Computed values

At the DFT-r2SCAN level, TlCl (Fm-3m) (on the lattice of CsCl) shows a Poisson's ratio νH in the Hill approximation of 0.232. When unstrained TlCl (CsCl type, Pm-3m) is measured, the Poisson's ratio is 0.33 (300 K, Hill average from single-crystal constants, ultrasonic pulse).
According to DFT-PBEsol, griceite (lithium fluoride) (+1% biaxial strain in the (111) plane) (remark: without LO-TO splitting) has an ω_max(Γ) of 301 cm-1. Experimentally, unstrained LiF (Fm-3m) has a highest zone-centre phonon of 305.2 cm⁻¹.
At the DFT-r2SCAN level, wurtzite zinc sulfide (P6₃mc) (-3% uniaxial strain along [0001]) shows an average electron effective mass of 0.20 m₀. In experiments on unstrained ZnS (P63mc), the electron mass is 0.28 m_e (experimental value quoted from Madelung's 1992 compilation).
At the DFT-r2SCAN level, NbW2 (I4/mmm) shows a basal-plane ρλ of 9.118 10⁻¹⁶ Ω m² and a ρλ along the c-axis of 11.20 10⁻¹⁶ Ω m².
At the DFT-PBEsol level, BaCd₂Sb₂ (P3̄m1) (remark: doubtful) shows a near-Fermi-level density of states (DOS, window half-width ≈ 0.2 eV) of 0.034 states/eV per atom.
According to DFT-PBEsol, L10 titanium aluminide (+3% biaxial strain in the (001) plane) (remark: without LO-TO splitting) has an ω_max(Γ) of 308 cm-1.
According to MEAM (force field), fcc lithium (+2.4% biaxial strain in the (110) plane) has an E_strained − E_unstrained of 1.978 meV atom⁻¹ and a half-trace of the in-plane stress tensor (compression negative) of 0.610 GPa.
According to AM05, hcp yttrium (P6₃/mmc) has a near-Fermi-level density of states (DOS, window half-width ≈ 0.2 eV) of 1.944 states/eV per atom and a mean magnitude of the group velocity on the Fermi surface of 2.607 10⁵ m/s.